Compound; Space group; measured; Method; Remark; Formation enthalpy [eV/atom]
triclinic copper tungstate; P-1, #2; formation enthalpy = -1105 kJ/mol (298 K); vdW-DF3-opt2; -; -1.75
pyrite-type nickel diselenide; -; formation enthalpy = -115.5 kJ/mol, or -0.399 eV/atom (298.15 K, direct reaction calorimetry); r²SCAN+rVV10; -; -0.35
pyrochlore Y2Ti2O7; Fd-3m; formation enthalpy = -3874 kJ/mol (298 K); revTPSS; -; -3.39
Ba3GeS5; Pnma; -; BLYP; -; -1.66
spessartine garnet Mn3Al2Si3O12; -; formation enthalpy = -5693.6 kJ/mol (spessartine, 298 K); B3LYP; -; -2.83
lithium thioindate; Pna21, #33; -; vdW-DF-cx; -; -0.96
SrMgSnSe4; Fdd2, #43; -; MS2; -; -1.18
Cs2CdSn3Se8; P212121; -; r²SCAN+D4; -; -0.78
dolerophanite (copper oxysulfate); -; formation enthalpy = -223.8 kcal/mol (single crystal, 298 K); PET-OMATPES (a learned potential that was trained on r²SCAN), at its own relaxed structure and not DFT's; -; -1.08
Y5Pb3; P63/mcm, #193; formation enthalpy = -518.4 kJ/mol (high-temperature direct synthesis calorimetry); HSE06+D3; -; -0.81
Mg2Si; Fm-3m; formation enthalpy = -63.59 kJ/mol (cubic); PBEsol; -; -0.15
TmAu3; Pmmn, #59; -; BEEF-vdW, with its ensemble's spread; -; -0.71
rock-salt potassium iodide; -; formation enthalpy = -330 kJ/mol (298 K, thermochemical table); PBEsol; -; -1.47
beta-PbO2; P42/mnm; formation enthalpy = -277 kJ/mol, or -0.957 eV/atom (tetragonal); revPBE; -; -0.65
tungsten oxytetrachloride; I4, #79; formation enthalpy = -671.1 kJ/mol (tetragonal, 298 K); LDA; -; -1.44
Heusler Ru2TiSn; -; -; BLYP; -; -0.44
calcite-type gallium borate; -; -; PBEsol; -; -2.20
rhombohedral nickel subsulfide; -; formation enthalpy = -216.3 kJ/mol, or -0.4484 eV/atom (hexagonal, 298 K); PBEsol; -; -0.46
zinc-blende ZnS; F-43m; formation enthalpy = -205.98 kJ/mol, or -1.0674 eV/atom (sphalerite, 298.15 K); HSE06; -; -0.96
Heusler Co2TiAl; Fm-3m, #225; formation enthalpy = -220 kJ/mol (powder, 298 K, high-temperature direct synthesis calorimetry); r2SCAN; -; -0.61
Heusler Co2FeGa; -; formation enthalpy = -103.2 kJ/mol (powder, 298 K, high-temperature direct synthesis calorimetry); revPBE; -; -0.22
K3Cr2P3S12; P21/c; -; vdW-DF3-opt2; it relaxed far from the starting structure; -0.73
CsLu7S11; Cmce, #64; -; r2SCAN; -; -2.30
tin selenohypodiphosphate; P21/c, #14; -; optB88-vdW; -; -0.25
Ga4SnS7; Pc, #7; -; r²SCAN+D3; -; -0.78
spinel cadmium chromite; Fd-3m, #227; -; revPBE+D3; -; -1.65
Tl6SI4; P4/mnc; formation enthalpy = -595.1 kJ/mol (298 K, EMF); HSE06, corrected for spin-orbit coupling; -; -0.57
Cs2SnP2Se6; P21/c; -; rev-vdW-DF2; -; -0.60
ytterbium orthovanadate; I41/amd, #141; -; PBE+U; -; -2.87
strontiofluorite (strontium fluoride); -; formation enthalpy = -1216.3 kJ/mol (298 K); MACE-MPA-0 (a learned potential that was trained on PBE), at its own relaxed structure and not DFT's; -; -3.92
ytterbium hexaboride; Pm-3m, #221; -; revPBE; -; -0.41
HfAg; P4/nmm, #129; -; optB86b-vdW; -; -0.14